Within r2SCAN+rVV10, YTeF (P-6m2) is found to have a magnetic moment of 0.00 μB/atom. Experimentally, SiS2 (I-42d) has a volume of 21.34 Å³/atom (diffraction). SiS<sub>2</sub> (P2<sub>1</sub>/c) was studied in r2SCAN+rVV10, where its volume equals 22.9 Å³/atom. La on Ca's site in CaPbCdF6 (P-3m1) was studied in a hydrogen-like model (on r2SCAN+rVV10's band mass) (remark: a hydrogen-like estimate), where its dopant donor level below the conduction-band bottom, by HSE06 equals 0.08 eV and its defect's deepest level by HSE06, from the nearer band edge equals 0.08 eV. Within r2SCAN+rVV10, Zn<sub>6</sub>As<sub>3</sub>Br<sub>2</sub>Cl (Pbam) is found to have a volume of 23.5 Å³/atom. PdPt<sub>4</sub>SiSb (P4/mmm) was studied in r2SCAN meta-GGA, where its bulk modulus equals 204 GPa. PdPtIn2 (P-3m1) was studied in r2SCAN meta-GGA, where its magnetic moment equals 0.00 μB/atom. Within r2SCAN meta-GGA, V<sub>3</sub>Se<sub>3</sub>S (P2<sub>1</sub>/m) is found to have a shear modulus of 38 GPa and a Young's modulus of 90 GPa. The (10-10) surface of MgSe (P63/mmc) was studied in r2SCAN meta-GGA, where its surface energy equals 0.59 J/m2.